First-principles data

HSE06+D3 predicts that WMoS4 (space group Pc) has a theoretical Eg (direct) of 2.167 eV and a harmonic mean of the directional hole effective masses of 0.689 mₑ. As measured, WMoS4 (alloy, P63/mmc) has a smallest direct gap of 1.92 eV (80 K, reflectance).
HISS gives Ru₃Pt₅ (space group P4/mmm) a DOS within ~0.4 eV of EF of 0.781 states/eV per atom.
rev-vdW-DF2 predicts that a two-dimensional crystal of MoSeTe (space group P6₃mc) (2L) (remark: doubtful) has a conduction band minimum below the vacuum level of 5.0 eV.
HSE gives substitutional aluminum on the gallium site (AlGa) (site 4 of 4) in HgGa₄Sb₄Se (space group R3m) (1-in-16 replacement) (remark: doubtful: it includes the strain energy of another functional's geometry) a substitution energy of -0.1 eV.